Computed values

In the lab, Ti2AlC (P63/mmc) shows a bulk modulus of 144 GPa (polycrystal, ultrasonic speeds of sound). With vdW-DF-cx, we obtain for Ti2AlC MAX phase in P63/mmc a bulk modulus of 144 GPa.
As measured, Cr2GeC (P63/mmc) has a bulk modulus of 165 GPa (sound velocities). Calculations on chromium germanium carbide MAX phase with optB88-vdW yield a bulk modulus of 182 GPa.
With BEEF-vdW, we obtain for barium zinc fluoride in Cmc21 a bulk modulus of 53 GPa.
When RbCl (Fm-3m) is measured, the bulk modulus is 16.2 GPa. With HSE06, we obtain for rock-salt rubidium chloride in Fm-3m a bulk modulus of 15 GPa.
When SmAlO3 (Pnma) is measured, the bulk modulus is 198 GPa (orthorhombic perovskite, Brillouin scattering). Calculations on samarium aluminate in Pnma with HSE06+D3 yield a bulk modulus of 209 GPa.
Measurements on Mn3Al2Si3O12 (Ia-3d) find a bulk modulus of 170.7 GPa (garnet, 298 K, isothermal, Hill average from single-crystal constants, resonance). Calculations on spessartine garnet Mn3Al2Si3O12 with LAK yield a bulk modulus of 178 GPa.
Measurements on RbI (Fm-3m) find a bulk modulus of 10.6 GPa (rocksalt, 293 K). With rev-vdW-DF2, we obtain for rock-salt RbI in Fm-3m a bulk modulus of 12 GPa.
With optB88-vdW, we obtain for lithium gallate in Pna21 a bulk modulus of 91 GPa.
In experiments on CeO2 (Fm-3m), the bulk modulus is 230 GPa (fluorite, pressure derivative 4, diamond anvil cell compression). Calculations on ceria (cerium dioxide) (r²SCAN-relaxed geometry) with AFQMC, under hydrostatic pressure (remark: in a supercell of 6 atoms, carried to the infinite crystal by the RPA) yield a bulk modulus of 227 GPa.
As measured, ZrGeO4 (I41/a) has a bulk modulus of 238 GPa. With r2SCAN0, we obtain for ZrGeO4 in I41/a a bulk modulus of 246 GPa.
Measurements on Lu2O3 (Ia-3) find a bulk modulus of 138.96 GPa (Mn2O3 type, polycrystal, 293 K, isothermal, 96% dense, resonance). With revPBE, we obtain for Lu2O3 in Ia-3 a bulk modulus of 140 GPa.
With optB88-vdW, we obtain for ZnSO4·7H2O in P212121 a bulk modulus of 29 GPa.
In the lab, VB2 (P6/mmm) shows a bulk modulus of 262 GPa (high-pressure X-ray diffraction). Calculations on AlB2-type vanadium diboride with HSE06+D3 yield a bulk modulus of 336 GPa.
In the lab, Ta4AlC3 (P63/mmc) shows a bulk modulus of 261 GPa (high-pressure X-ray diffraction). Calculations on Ta4AlC3 in P63/mmc with B3LYP yield a bulk modulus of 237 GPa.
Experimentally, BP (F-43m) has a bulk modulus of 173 GPa. With HSEsol, we obtain for zinc-blende boron phosphide a bulk modulus of 179 GPa.
With PBE, we obtain for Pb4FeSb6S14 in P21/c a bulk modulus of 24 GPa.
When LiCl (Fm-3m) is measured, the bulk modulus is 31.53 GPa (298 K, adiabatic). Calculations on rock-salt lithium chloride in Fm-3m with PET-OMAD, Reuss's bound at 300 K, on a structure that the potential relaxed and DFT didn't yield a bulk modulus of 26 GPa.
Experiment gives AlTi4N3 (P63/mmc) a bulk modulus of 185 GPa (sound velocities). Calculations on 413 MAX phase AlTi4N3 with BLYP yield a bulk modulus of 182 GPa.
Experimentally, Ca2MgSi2O7 (P-421m) has a bulk modulus of 99 GPa (powder, synchrotron X-ray diffraction below about 1.7 GPa). Calculations on dicalcium magnesium disilicate in P-421m with RPBE yield a bulk modulus of 75 GPa.
In the lab, TmZn (Pm-3m) shows a bulk modulus of 70.7 GPa (300 K). Calculations on CsCl-type TmZn with r²SCAN yield a bulk modulus of 73 GPa.
In experiments on Co3O4 (Fd-3m), the bulk modulus is 190.5 GPa (polycrystal, 295 K, resonant ultrasound spectroscopy). With r2SCAN+U, we obtain for tricobalt tetroxide in Fd-3m a bulk modulus of 220 GPa.
Experiment gives CuCrO2 (R-3m) a bulk modulus of 156 GPa (3-layer polytype, powder, synchrotron XRD in diamond anvil cell). Calculations on 3R-cuprous chromite with PBEsol yield a bulk modulus of 159 GPa.
In the lab, CaIrO3 (Cmcm) shows a bulk modulus of 181 GPa (single crystal, single-crystal compression to 8 GPa). Calculations on CaIrO3 in Cmcm with LDA yield a bulk modulus of 192 GPa.
Calculations on lillianite Pb3Bi2S6 with optB86b-vdW yield a bulk modulus of 54 GPa.